First-principles data

| Formula | Space group | Case | Method | Remark | Result | observed |
|---|---|---|---|---|---|---|
| tetragonal Hf2As3S | P4mm, No. 99 | - | DFT-r2SCAN | - | ρλ figure of merit for c-axis transport 274.8 10⁻¹⁶ Ω m² | - |
| trigonal Ga3Al3P2As4 | P3m1, No. 156 | - | DFT-PBEsol | - | CBM effective mass 0.15 m₀ | - |
| InGa2AlP4 | P-42m | - | MACE-MPA-0 (machine-learned potential) | - | lowest zone-centre optic mode frequency (negative when imaginary) 77.31 1/cm | - |
| Cd3Se2Te | Pmm2 | - | DFT-PBEsol | - | density 5.738 g/cc; ⟨dNN⟩ 2.667 angstrom; lattice parameter a 4.403 angstrom; lattice parameter b 13.21 angstrom; unit-cell parameter c 6.197 angstrom; average Cd-site bond length (4 nearest neighbors) 2.694 angstrom | - |
| β-GaSe | P63/mmc | - | PET-OMat-S+D3(BJ) (machine-learned potential) | without LO-TO splitting | highest Γ-point phonon frequency 299 1/cm | highest zone-centre phonon 306.4 cm⁻¹ (hexagonal layered (beta), single crystal, Raman scattering) |
| tetragonal Ga2AlP2Sb | I-4m2, No. 119 | P = 1.5 GPa | DFT-PBEsol | - | volume per atom 22.3 Å^3/atom | - |
| hexagonal HfAuAl | P6_3/mmc, No. 194 | - | DFT-PBEsol | - | density of states within about 0.2 eV of the Fermi energy 0.798 states/eV per atom; total-energy difference E − E_F-43m -28.02 meV per atom | - |
| tetragonal Cs2NaAsBr2Cl4 | I4/mmm, No. 139 | - | r2SCAN+rVV10 | - | formation energy -1.71 eV/atom | - |
| ZnTe | - | -0.5% biaxial strain parallel to (001) | DFT-PBEsol | - | E(ε) − E(0) 0.294 meV per atom; direction-averaged in-plane stress σip (positive for tension) -0.339 GPa | - |
| Al3BN4 | P-43m | - | SOGGA | - | lowest zone-centre optic mode frequency (negative when imaginary) 328.3 1/cm | - |
| tetragonal GaTiO | P4/nmm, No. 129 | - | DFT-HSE06 | - | density of states within about 0.2 eV of the Fermi energy 0.320 states/eV per atom; GH 51.08 GPa; VRH-averaged elastic modulus E 130.9 GPa; C11 82.45 GPa; C12 63.83 GPa; C13 54.70 GPa | - |
| tetragonal LaZr3 | P4/mmm, No. 123 | - | PET-OMat-S (machine-learned potential) | - | volume per atom 25.8 Å^3/atom | - |